Benchmark for C3H7CoNO7 (P212121)

Volume. Calculations give 9.91 Å³/atom with r²SCAN+U+rVV10. Measurements give 10.21 Å³/atom (293 K, diffraction).